Computed values

SmBiW2O9 (space group Pnma, No. 62) / BEEF-vdW / mean atomic volume 15 A^3/atom; vs experiment: volume = 14.09 Å³/atom (293 K, diffraction)
rhombohedral perovskite PrAlO3 / vdW-DF-cx / rigidity modulus μ of the isotropic aggregate 117 GPa / Young's modulus of a randomly oriented polycrystal 294 GPa / isotropic transverse contraction ratio 0.254 / C11 355 GPa / C12 138 GPa / C13 99.8 GPa
YAg2 (space group I4/mmm, No. 139) / BLYP / ΔE_f -0.4 eV/atom; vs experiment: formation enthalpy = -79.8 kJ/mol (high-temperature direct synthesis calorimetry)
LaCuOTe (space group P4/nmm, No. 129) / SCAN / ΔE_f -2.1 eV/atom
Be3Al2Si6O18 (space group P6/mcc, No. 192) / DFT (LDA) / rigidity modulus μ of the isotropic aggregate 74.5 GPa / Young's modulus of a randomly oriented polycrystal 197 GPa / isotropic transverse contraction ratio 0.323 / C11 305 GPa / C12 135 GPa / C13 128 GPa; vs experiment: shear modulus = 78.8 GPa (beryl, single crystal, 298 K), Poisson's ratio = 0.306 (beryl, single crystal, 298 K, sample of density 2.724 g/cm3, Hill average from single-crystal elastic constants, ultrasonic pulse), C11 = 280 GPa (beryl, single crystal, adiabatic), C12 = 128.9 GPa (hexagonal, single crystal, 298 K), C13 = 114.5 GPa (beryl, single crystal, 298 K)
SrHfO3 (space group Pnma) / HSE06, corrected for spin-orbit coupling / theoretical VBM–CBM gap 5.8 eV; vs experiment: SrHfO3 (Pnma): band gap = 6.1 eV (film, spectroscopic ellipsometry)
tetragonal WSi2 (space group I4/mmm) / vdW-DF-cx / bulk elastic modulus 228 GPa; vs experiment: bulk modulus = 222 GPa
perovskite GdScO3 / AM05 / m_spin(Gd) 6.78 μ_B
alpha-SrSiO3 (space group C2/c) / optB86b-vdW / mean atomic volume 15 A^3/atom; vs experiment: volume = 14.92 Å³/atom (293 K, diffraction)
cubic double perovskite Ba2ZnWO6 / BLYP / ε(0) 61; vs experiment: static permittivity = 29.1 (ceramic, at 6.8 GHz, sintered at 1330 C)
Ba5Ta4O15 (space group P-3m1) / r2SCAN0 / ε_∞ 4.01
Rb4Ge(P2S6)2 (space group C2/c) / revPBE (remark: it relaxed far from the starting structure) / lattice parameter a 14.085 angstrom / lattice parameter b 8.715 angstrom / c lattice constant 25.626 angstrom / β 106.57 deg
double perovskite Cs2TlAgBr6 / r2SCAN+rVV10 / lattice parameter a 11.046 angstrom; vs experiment: a = 11.08 Å
layered LiCoO2 (space group R-3m) / DFT (r2SCAN) / mean atomic volume 8 A^3/atom; vs experiment: volume = 8.04 Å³/atom (298 K, diffraction)
cubic perovskite BaTiO3 / DFT-PBE / lattice parameter a 4.019 angstrom; vs experiment: a = 4.01 Å (cubic perovskite)
C15 ZrCo2 / DFT-PBE / m_spin(Zr) 0.00 μ_B / m_spin(Co) 0.00 μ_B